Calculated properties

## In₂Au₄PBi (I4/mmm, tetragonal)
DFT-PBEsol results
volume: 22 A^3/atom

## Mg3NSb (Pm-3m)
DFT (r2SCAN) results
volume: 16 A^3/atom

## moncheite (platinum ditelluride)
DFT (r2SCAN) results
volume: 26 A^3/atom
experiment: volume 24.43 Å³/atom (diffraction)

## YAgSi (P6₃mc, hexagonal)
DFT (r2SCAN) results
volume: 20 A^3/atom